DFT results

compound; space group; functional; volume per atom [A^3/atom]; experiment
rhombohedral AgAsSe2; R-3m; BEEF-vdW; 22.7; volume = 22.54 Å³/atom (diffraction)
monoclinic CaB3O3(OH)5·4H2O; P21/c; B3LYP; 8.9; -
α-O3SiSr; -; SCAN; 14.7; volume = 14.87 Å³/atom (293 K, diffraction)
monoclinic K2O5Si2; Cc; r2SCANh; 15.3; volume = 15.15 Å³/atom (150 K, diffraction)
alpha-AgGaO2; R-3m; HSEsol; 11.7; AgGaO2 (Pna21): volume = 13.59 Å³/atom (293 K, diffraction)
cubic Laves phase LaPt2; -; MACE-MPA-0 (a learned potential that was trained on PBE), at its own relaxed structure and not DFT's; 20.3; volume = 19.43 Å³/atom (diffraction)
bixbyite Dy2O3; -; LDA; 14.3; volume = 15.01 Å³/atom (diffraction)
rutile GeO2; -; PBE+D3; 9.6; volume = 9.20 Å³/atom (diffraction)
trigonal CaP2Zn2; P-3m1; PBE+D3; 18.4; volume = 19.31 Å³/atom (diffraction)
θ-Al13Fe4; -; PBE+D3; 13.9; -
rhombohedral Bi2Se3; -; optB88-vdW; 29.6; volume = 28.38 Å³/atom (diffraction)
orthorhombic NaO6ScSe2; Pnma; r2SCAN+rVV10; 14.0; volume = 14.24 Å³/atom (298 K, diffraction)
zinc-blende CSi; -; HSEsol; 10.2; volume = 10.35 Å³/atom (diffraction)
L12 TaRh3; Pm-3m; OFR2; 14.3; volume = 14.38 Å³/atom (diffraction)
TlGaTe2; I4/mcm; PBE; 32.4; volume = 30.48 Å³/atom (diffraction)
MgO; -; optB86b-vdW; 9.4; volume = 9.34 Å³/atom (diffraction)
half-Heusler BiErPd; -; LAK; 25.9; -
antifluorite Mg2Pb; -; r2SCAN, at 300 K with vibrations; 27.0; volume = 26.38 Å³/atom (293 K, diffraction)
orthorhombic I; Cmce; vdW-DF3-opt2; 39.4; volume = 41.15 Å³/atom (100 K, diffraction)
Pd2Ga; Pnma; PET-OMat (a learned potential that was trained on PBE), at its own relaxed structure and not DFT's; 15.0; volume = 14.54 Å³/atom (diffraction)
antifluorite Be2C; -; HSEsol; 6.6; volume = 6.77 Å³/atom (diffraction)
monoclinic Mo2S3; P21/m; r2SCAN; 16.7; volume = 16.48 Å³/atom (diffraction)
cubic BLi2Pt3; P4332; r2SCAN; 13.0; volume = 12.84 Å³/atom (diffraction)
orthorhombic Au3Tm; Pmmn; PET-OMat (a learned potential that was trained on PBE), at its own relaxed structure and not DFT's; 19.6; volume = 18.83 Å³/atom (diffraction)
rhombohedral AlO3Pr; -; rev-vdW-DF2; 10.8; volume = 10.78 Å³/atom (diffraction)
rock-salt SrS; Fm-3m; HSE06; 27.4; volume = 27.27 Å³/atom (diffraction)
Na3WO4Cl; P4/nmm; optB88-vdW; 16.6; volume = 16.83 Å³/atom (293 K, diffraction)
TmNi2B2C; I4/mmm; optB88-vdW; 10.7; -
BaYb2CuO5; Pnma; r2SCAN+U; 13.2; volume = 13.28 Å³/atom (diffraction)
AuGa2; Fm-3m; AM05; 18.7; volume = 18.57 Å³/atom (diffraction)
orthorhombic AgCs2S4V; Fddd; rev-vdW-DF2; 30.3; volume = 30.87 Å³/atom (diffraction)
double perovskite Ba2NiO6W; -; AM05; 12.9; volume = 13.11 Å³/atom (diffraction)